C7H12N2O2 (P-1): theory against experiment

Volume. Measurements give 8.29 Å³/atom (100 K, diffraction). Calculations give 7.92 Å³/atom with r2SCAN+rVV10.